DFT results

## In6PAs2Sb3 [Cm, monoclinic], -0.5% biaxial strain in the (100) plane
MACE-MPA-0 (machine-learned potential) results
atomic volume: 27 Å³/atom

## VW2CN2 [P3m1, trigonal]
PET-OMat-S (machine-learned potential) results
E_form: -0.5 eV per atom

## Zr2MoN3 [P-3m1], +2% biaxial strain in the (0001) plane
PBEsol results
theoretical bandgap: 0.0 eV

## zirconium diarsenide (ZrAs2) [Pnma, orthorhombic]
PBE results
atomic volume: 19 Å³/atom
measured: volume = 18.87 Å³/atom (diffraction)

## Ti6C5N [C2/m, monoclinic]
r2SCAN results
E_form: -1.2 eV per atom

## NaBaTiBiO6 [F-43m]
PBE results
remark: doubtful: the gap is so narrow that the bands may be inverted
CBM effective mass: 0.32 m₀

## TaTiN2 [P-6, hexagonal]
LDA results
D(E) averaged from about 0.4 eV below to about 0.4 eV above E_F: 0.357 states/eV per atom

## MgAlSe2I [P2/m], +1.8% shear strain between [001] and [010]
PET-MAD-S 1.6 (machine-learned potential) results
strain energy: 0.373 meV atom⁻¹
shearing stress: 0.237 GPa

## Ba2OI2 [Cmmm, orthorhombic], +2% uniaxial strain along [010]
WC results
theoretical smallest valence-to-conduction band gap at the same k-point: 2.554 eV

## ZrSnS2Se2, two-dimensional structure, +0.5% biaxial strain in its plane
PBE results
remark: doubtful: the gap is so narrow that the bands may be crossed or inverted
theoretical bandgap: 0.1 eV

## potassium hexabromoselenate (K2SeBr6) [Fm-3m, cubic], +1% uniaxial strain along [110]
r2SCAN results
strain energy: 0.168 meV atom⁻¹
axial stress under uniaxial loading (tensile positive): 0.192 GPa

## Mg3SeTe2 [Imm2, orthorhombic]
PET-MAD-S 1.6 (machine-learned potential) results
E_form: -1.2 eV per atom

## SnGe13 [Cm, monoclinic], -3% biaxial strain in the (010) plane, other dimensions held
GFN1-xTB (tight binding) results
strain energy: 23.45 meV atom⁻¹
average of the two in-plane principal stresses (tension taken as positive): -5.262 GPa

## Ba2PrCu3O7 [Pmmm]
CHGNet 0.3.0 (machine-learned potential) results
atomic volume: 14 Å³/atom
measured: volume = 13.85 Å³/atom (diffraction)

## Cs2Rb2NCl [Pm, monoclinic]
r2SCAN+rVV10 results
remark: doubtful
D(E) averaged from about 0.4 eV below to about 0.4 eV above E_F: 0.226 states/eV per atom

## ScAl3N4 [P3m1, trigonal], on the lattice of GaAl3N4
PBE results
theoretical smallest valence-to-conduction band gap at the same k-point: 3.013 eV

## wurtzite GaN [P63mc], -1% uniaxial strain along [0001]
GW (G0W0@PBE) results
theoretical smallest valence-to-conduction band gap at the same k-point: 3.155 eV
measured: unstrained GaN (2H, P63mc): band gap = 3.4 eV

## lithium tantalate (LiTaO3) [R-3c, rhombohedral], +1.5% biaxial strain in the (0001) plane
TASK results
theoretical smallest valence-to-conduction band gap at the same k-point: 4.304 eV
measured: unstrained LiTaO3 (R3c): smallest direct gap = 4.9 eV (298 K)

## SnBiSbTe4, two-dimensional structure
WC results
orientationally averaged effective hole mass (harmonic average): 0.670 m₀

## InGaSSe [P-3m1, trigonal], +2.4% biaxial strain in the (0001) plane
PBE+D3(BJ) results
remark: without LO-TO splitting
top zone-centre optical mode: 288 1/cm

## BAlAs2 [P-4m2]
LDA results
second-order elastic constant C33: 191.6 GPa
second-order elastic constant C44: 75.22 GPa

## Hf3Sn3N8 [R-3m]
PBE0@PBE results
theoretical smallest valence-to-conduction band gap at the same k-point: 3.679 eV

## TlIn2P3 [P3m1, trigonal], +1.5% uniaxial strain along [1-100]
PBE+D3(BJ) results
atomic volume: 27 Å³/atom

## GaAlSb2 [P3m1, trigonal]
PBEsol results
theoretical smallest valence-to-conduction band gap at the same k-point: 0.162 eV

## In4P3As [Cm, monoclinic]
GFN1-xTB (tight binding) results
polycrystalline shear modulus in the Voigt-Reuss-Hill approximation: 21.97 GPa
E_VRH: 59.09 GPa
VRH Poisson's ratio: 0.345
Vickers hardness predicted by an empirical model: 3.317 GPa
isotropic aggregate V_P: 4.381 km s⁻¹
aggregate shear-wave velocity V_S: 2.131 km s⁻¹

## cubic Laves phase ZrV2, +2.4% biaxial strain in the (001) plane
r2SCAN results
lowest optical-branch frequency at the BZ center (negative for an imaginary mode): -53.86 1/cm

## bismuth selenochloride (BiSeCl) [Pnma, orthorhombic], at 6 GPa
PBE results
calculated density: 7.013 g/cc
mean nearest-neighbour distance: 2.823 angstrom
min. Bi–1NN distance: 2.780 angstrom
distance from bismuth to the furthest atom in its first coordination sphere: 3.010 angstrom
ΔV/V_0: -26.74 %

## Mn3SnC [R-3m, rhombohedral]
PBE results
E_form: -0.1 eV per atom

## K6ZnTe4 [P6_3mc, hexagonal]
HSE06@PBE results
theoretical bandgap: 2.3 eV

## IrPdNiSi6 [Imm2, orthorhombic]
r2SCAN+rVV10 results
remark: doubtful: it includes the strain energy of another functional's geometry
E_form: -0.4 eV per atom

## Ga3Al3P2As4 [P3m1], +2.25% shear strain between [1-100] and [0001]
PET-OMat-S (machine-learned potential) results
strain energy: 1.183 meV atom⁻¹
shearing stress: 0.767 GPa

## Al2PAs [R3m, rhombohedral], -0.75% uniaxial strain along [11-20]
PBE results
lowest optical-branch frequency at the BZ center (negative for an imaginary mode): 89.37 1/cm